Simulation summary

According to DFT-PBEsol, LaTaN2O in #69 (+1.5% uniaxial strain parallel to [100]) has a hole effective mass (harmonic mean over directions) of 0.299 m_0, a strain energy per atom of 2.938 meV/atom and a longitudinal stress in uniaxial tension (+) or compression (−) of 4.952 GPa. According to DFT-PBEsol, the titanium niobium indium carbide TiNbInC in #164 has a compression modulus of 156 GPa. At the DFT-PBEsol level, Rh2PbAs in Pmc21 (remark: without LO-TO splitting) shows a highest optical phonon frequency at Γ of 290 cm⁻¹. According to DFT-r2SCAN, CO2 in #15 (at 6 GPa) has a conduction-band effective mass of 0.69 m_0. According to DFT-PBEsol, intermetallic MnPt2Co3 in #12 (-0.75% uniaxial strain parallel to [010]) has an electronic DOS in a window of about ±0.2 eV centered on the Fermi energy of 1.532 states/eV per atom, a spin polarization near the Fermi level of -23.73 %, a highest spin moment of any atom of 2.879 μB, a strain energy per atom of 0.268 meV/atom and a longitudinal stress in uniaxial tension (+) or compression (−) of -1.071 GPa. At the r2SCAN+D3(BJ)-ATM+SOC level, C14H4Cl6N4 in #2 shows a computed minimum vertical band gap of 2.232 eV. At the DFT-r2SCAN level, LiZrNO in #59 (remark: doubtful) shows a hole effective mass (harmonic mean over directions) of 0.460 m_0. At the MACE-MPA-0 (machine-learned potential) level, intermetallic Cs4RbKBi2 in #174 shows a polycrystalline transverse sound velocity of 0.965 km s⁻¹ and an elastic-constant Debye temperature TD of 83.58 K. According to DFT-r2SCAN, intermetallic La2Ag3Al in #69 has an E_f of -0.33 eV atom⁻¹. At the DFT-HSE06 level, the copper gallium telluride CuGa2Te4 in #121 (initial structure Fmm2) shows an E_f of -0.32 eV atom⁻¹. According to DFT-r2SCAN, intermetallic SrMgAl3 in #119 has a compression modulus of 52 GPa. When Cu2CdGeS4 (Pmn21) is measured, the volume is 19.85 Å³/atom (diffraction). At the DFT-PBEsol level, wurtzite-stannite Cu2CdGeS4 in #31 shows a volume of 19.4 A^3/atom.